Task: estimate the r²SCAN result for triclinic Mg5Nb2O10 (P-1, No. 2) (without spin polarization).
Answer: V/N 11.4 Å3/atom

Task: estimate the r²SCAN result for monoclinic HfMgMn2 (Cm, No. 8).
Answer: V/N 17.8 Å3/atom

Q: What does r²SCAN give for monoclinic CuTe5Y3 (Cm, No. 8)?
A: The V/N is 32.2 Å3/atom.

Task: estimate the r2SCAN+rVV10 result for In2S3 (I41/amd) (no spin).
Answer: V/N 23.7 Å3/atom
In experiments on In2S3 (I41/amd), the volume is 23.49 Å³/atom (293 K, diffraction).

Task: estimate the r2SCAN+rVV10 result for monoclinic LaS5SiY (P2_1/c, No. 14).
Answer: V/N 21.2 Å3/atom

Task: estimate the r²SCAN result for BeGa2Te2 (I41/amd).
Answer: V/N 26.4 Å3/atom

Task: estimate the r²SCAN result for triclinic ClCsO6Ru (P1, No. 1).
Answer: V/N 20.3 Å3/atom

Q: What does r²SCAN give for orthorhombic BiCuK2 (Cmcm, No. 63)?
A: The V/N is 34.1 Å3/atom.

Task: estimate the r2SCAN+rVV10 result for monoclinic Cu2S3Sn (Cc, No. 9).
Answer: V/N 19.7 Å3/atom
Experimentally, Cu2S3Sn (Cc) has a volume of 20.11 Å³/atom (diffraction).

Task: estimate the r2SCAN+rVV10 result for triclinic NiSe6SnY2 (P1, No. 1).
Answer: V/N 25.7 Å3/atom

Task: estimate the r²SCAN result for In3WO6 (C2221).
Answer: V/N 14.1 Å3/atom

Task: estimate the r²SCAN result for tetragonal Li2S2Zn (P-4m2, No. 115) (without spin polarization).
Answer: V/N 16.9 Å3/atom

Task: estimate the r2SCAN+U result for monoclinic Al2O6V3 (C2/m, No. 12).
Answer: V/N 9.6 Å3/atom

Q: What does r²SCAN give for triclinic AgBa2C (P-1, No. 2)?
A: The V/N is 33.3 Å3/atom.

Q: What does r²SCAN give for Ba3Cu2Ga (P21/m)?
A: The V/N is 35.5 Å3/atom.

Q: What does r2SCAN+U+rVV10 give for orthorhombic Cl2FeO (Immm, No. 71)?
A: The V/N is 18.9 Å3/atom.